Simulation summary

According to the study of adsorption in HSE06 (starting from r²SCAN's structures), Ge$_{2}$Nb$_{2}$Ru$_{3}$(11-20) (space group R3m) has a CO adsorption energy (HSE06) of -2.517 eV.

At the r²SCAN level, CaMg$_{8}$Pd$_{4}$ (space group I4/mmm) shows a heat of formation of -0.5 eV per atom.

According to r²SCAN, CuGe$_{23}$N$_{24}$V$_{72}$ (space group Fmm2) has a heat of formation of -0.8 eV per atom.

According to DD-RSH-CAM with spin-orbit coupling, BaMgO$_{2}$ (space group R-3m) has a calculated band gap of 4.7 eV.

According to B3LYP, Cu$_{8}$GeS$_{12}$Sn$_{3}$ (space group P1) has a heat of formation of -0.4 eV per atom.

Experiment gives InSbSe3 (α, orthorhombic) a density of 6.16 g/cm³. At the r²SCAN+rVV10 level, InSbSe$_{3}$ (space group Cmc2$_{1}$) shows a mass density of 5.87 g/cm³, an energy relative to the most stable decomposition products of 22 meV/atom and a crystal binding energy relative to isolated atoms of 3.16 eV per atom.

According to r²SCAN, Al$_{7}$O$_{48}$RuY$_{24}$ (space group Cm) (remark: the magnetic order is undecided) has a net spin moment of 0.1 μB per atom.

At the r²SCAN+rVV10 level, the (010) surface of Na2MgBr2Cl2 (space group Cmmm) shows a surface energy per unit area of 0.3 J m⁻².

At the r²SCAN level, Al$_{3}$BiCr$_{4}$Mg$_{4}$S$_{16}$(110) (space group P2/m) (remark: may be polar) shows a surface energy per unit area of 0.7 J m⁻².

Experimentally, LaOF (R-3m) has a formation enthalpy of -1211 kJ/mol (powder, 298 K, oxide melt drop solution calorimetry). At the r²SCAN level, rhombohedral lanthanum oxyfluoride shows a heat of formation of -4.2 eV per atom.

At the r²SCAN level, CaY2BeO5 (space group Pnma) shows a mass density of 5.08 g/cm³, an energy relative to the most stable decomposition products of 97 meV/atom and a crystal binding energy relative to isolated atoms of 6.58 eV per atom.

According to r²SCAN, AgAl$_{2}$LiSe$_{4}$ (space group I-4) has a mean atomic volume of 24 Å^3/atom.